Simulation summary

compound, space group, experiment, theory, result
BaAg2SnS4, "I222, No. 23", "a = 6.885, b = 7.122, c = 8.136 Å (single crystal, single-crystal X-ray diffraction, on the paper's own axes)", PBE+D3, unit-cell parameter a 6.835 Å; cell length b 7.131 Å; unit-cell edge length c 8.041 Å
C15 HfZn2, "Fd-3m, No. 227", a = 7.32 Å (experimental value quoted from Drašner and Blažina), HSE06+D3, unit-cell parameter a 7.230 Å